DFT results

formula & symmetry & case & functional & result & expt. \\
\hline
Ga$_2$NiSc & Cmcm, orthorhombic & - & DFT-r2SCAN & density 6.60 g/cc; E$_{hull}$ (compound itself excluded from the hull) -44 meV per atom; cohesive energy per atom 4.28 eV atom⁻¹; DOS at E$_F$ 0.37 per eV per atom & - \\
Nb$_3$Rb$_4$SbO$_{12}$ & R$\bar{3}$m, rhombohedral & - & DFT-r2SCAN & calculated band gap 2.4 eV & - \\
PdPtS2 & Pmmm & temperature: 300 & DFT-r2SCAN & average lattice thermal conductivity κ$_L$ at 300 K without isotope scattering (Boltzmann transport equation, r2SCAN) 54.91 W m-1 K-1; off-diagonal share of the lattice thermal conductivity at 300 K from r2SCAN Boltzmann transport 0.0 %; relative weight of four-phonon processes in the scattering of heat-conducting phonons at 300 K (r2SCAN Boltzmann transport) 9 % & - \\
RbTl$_2$I$_3$O$_6$ & Cm, monoclinic & - & r²SCAN, static, by perturbation theory & powder-averaged static SHG coefficient 5.81 pm/V; max. static d$_{eff}$ (all polarizations parallel) 9.49 pm/V & - \\
CsAgPdCl6 & F-43m & - & DFT-HSE06 & ΔH$_f$ -0.8 eV atom⁻¹ & - \\
AlNi$_2$Mg$_4$Ge & I4/mcm, tetragonal & - & a learned potential, which relaxed it where DFT didn't & V (MLIP-relaxed) 17.11 Å³/atom; formation energy after relaxation with a machine-learned potential only -0.228 eV atom⁻¹; MLIP E$_{hull}$ (MLIP-relaxed structure) 125 meV per atom & - \\
Na3IrF6 & R-3 & - & r²SCAN+rVV10 & volume 13 Å³/atom & - \\
Sn$_3$Si & F$\bar{4}$3m, cubic & - & r²SCAN, at 300 K with vibrations & V(300 K) from r2SCAN with phonon contributions 31.39 Å³/atom & - \\
SrSnS3 & Pnma & - & r²SCAN+rVV10 & calculated E$_g$ (direct) 1.37 eV & - \\
Lu$_2$Br$_2$Cl & C2/m, monoclinic & - & a calculation of effective masses (r²SCAN on HSE06+D3's structure, without spin-orbit coupling) & mean hole effective mass m$_h$* 6.55 m_0; electron density-of-states effective mass 3.42 m_0; electron effective mass along the lightest direction (r2SCAN) 0.90 m_0; electron effective mass in the heaviest direction 7.54 m_0; energy separation to the next conduction band at the CBM 0.34 eV; hole density-of-states effective mass 10.99 m_0 & - \\
Cu$_4$TlS$_3$ & P4/mmm, tetragonal & - & DFT-r2SCAN & density 6.58 g/cc; E$_{hull}$ (compound itself excluded from the hull) 6 meV per atom; cohesive energy per atom 3.62 eV atom⁻¹; DOS at E$_F$ 0.45 per eV per atom & - \\
In$_4$IrBa & Pmma, orthorhombic & - & DFT-r2SCAN & volume 26 Å³/atom & volume = 25.03 Å³/atom (273 K, diffraction) \\
SnRbP & P6$_3$mc, hexagonal & - & r²SCAN+rVV10 & ΔH$_f$ -0.4 eV atom⁻¹ & - \\
Au$_3$Rb$_4$Cl & Im$\bar{3}$m, cubic & - & r²SCAN+rVV10 & volume 32 Å³/atom & - \\
BiKCs$_2$Br$_6$ & P2$_1$/c, monoclinic & - & r²SCAN, of the electrons alone & Δn 0.019; RI 1.772 & - \\
LuAu4 & I4/m & - & DFT-PBEsol & ω$_{ln}$ 9.2 meV; electron–phonon coupling constant times mean square phonon energy 24 meV² & - \\
NiHfS2 & P63mc & temperature: 600 & a constant relaxation time in r²SCAN with spin-orbit coupling & undoped Seebeck coefficient at 600 K 59 μV/K & - \\
Ga$_8$Ir$_4$Ru$_4$La & I4/mmm, tetragonal & - & DFT-PBEsol & full-QHA α$_V$/3 at 300 K (PBEsol) 10.2 10⁻⁶/K; fraction of the positive thermal expansion canceled by negative-Grüneisen modes at 300 K (PBEsol) 0.0 % & - \\
CuLuS$_2$ & Pnma, orthorhombic & - & DFT-r2SCAN & volume 20 Å³/atom & volume = 20.06 Å³/atom (diffraction) \\
Zn$_5$Ca & P6/mmm, hexagonal & - & DFT-r2SCAN & magnetic moment per atom 0.0 Bohr magnetons per atom & - \\
BiAgI$_4$ & Imma, orthorhombic & - & r²SCAN+rVV10 & lowest Γ-point optical vibrational wavenumber 22 1/cm; frequency of the highest optical mode at the Γ point (LO–TO splitting included) 145 1/cm; mean polar phonon frequency 48 1/cm & - \\
Mo$_2$NH & R$\bar{3}$m, rhombohedral & - & isotropic Eliashberg theory in PBEsol & superconducting transition temperature from isotropic Eliashberg theory 9.9 K & - \\
CsCl-type CsF & Pm-3m & - & DFT-r2SCAN & static dielectric constant κ 16 & CsF (Fm-3m): static permittivity = 8.08 (293 K) \\
CuCl & I4$_1$/amd, tetragonal & temperature: 600, doping: 21 & a relaxation time of 10 fs in r²SCAN with spin-orbit coupling & maximum n-type power factor at 600 K (τ = 10 fs) 6.2 μW/(cm K²); power factor S²σ at optimal hole doping at 600 K for a relaxation time of 10 fs 17.4 μW/(cm K²) & - \\